Crystal & Symmetry & Case & Functional & Remark & Result & measured \\
\hline
Bi$_{5}$SbSeTe$_{8}$ & - & neutral Se antisite on the Te site (Se$_\text{Te}$) (site 3 of 8) in a sheet, periodic cell with 30 atoms & PBEsol & - & electron affinity 4.58 eV & - \\
(11$\bar{2}$0) GeSi$_{2}$C$_{2}$Sn surface & P3m1 & 3.5 Å thick & PBEsol & - & mean distance to the nearest neighbour 1.922 Å; distance between the film's outermost nuclei 3.138 Å; shortest distance between two atoms 1.769 Å & - \\
Nb$_{5}$Si$_{3}$ & Fmmm & - & PBEsol & - & lattice constant a 9.254 Å; lattice constant b 9.255 Å; lattice constant c 11.80 Å & - \\
Mg$_{2}$TiGeO$_{6}$ & R3 & - & GW (G0W0@PBE) & - & calculated band gap 5.31 eV & - \\
PbC$_{2}$O$_{4}$ & P$\bar{1}$ & 2D form, 1 monolayer & rev-vdW-DF2 & - & cleavage energy 0.50 J/m² & - \\
AlGa3O6 & Cm & neutral Ga vacancy (site 3 of 3), 30-atom cell & PBEsol & - & mean outward shift of the defect site's first shell of neighbours 0.093 Å; largest shift of a host atom 0.204 Å & - \\
NaZnAs & P4/nmm & - & revPBE+D3(BJ) & - & calculated widest gap near the Fermi level 0.592 eV; calculated gap between filled and empty levels 0.592 eV & - \\
Al$_{12}$SbP$_{3}$As$_{8}$ & Cm & - & r²SCAN & doubtful: it includes the strain energy of another functional's geometry & energy of mixing from Al3PAs2 and Al3SbAs2 in the Imm2 structure 7.043 meV/atom & - \\
TaVRu$_{2}$ & P4/mmm & - & PBE & doubtful: it includes the strain energy of another functional's geometry & energy of formation -0.27 eV per atom & - \\
Al2AsP & P-4m2 & - & PBE & - & lattice constant a 3.975 Å; lattice constant c 5.605 Å & - \\
AlGa$_{2}$N$_{3}$ & Cmc2$_{1}$ & - & PBE & - & volume 11.4 Å³ per atom & - \\
Ge$_{2}$SbBiS$_{5}$ & P3m1 & 2D form, 1 monolayer & rev-vdW-DF2 & doubtful & ionization potential 5.96 eV & - \\
Li$_{2}$TaNbO$_{6}$ & R$\bar{3}$ & - & PBE & - & bulk modulus 143 GPa & - \\
(001) rock-salt RbCl surface & Fm$\bar{3}$m & 16.4 Å thick & PBE & - & electron affinity 1.14 eV & RbCl (Fm-3m): electron affinity 0.5 eV (film, photoelectric yield with synchrotron radiation) \\
RuTeSe & P213 & - & r²SCAN & - & volume 20.0 Å³ per atom & - \\
Cu$_{2}$ZnSnS$_{4}$ & I$\bar{4}$ & Au substituting for Zn (Au$_\text{Zn}$), sublattice concentration 1/4 & vdW-DF2 & doubtful: it includes the strain energy of another functional's geometry & substitution energy 2.52 eV & - \\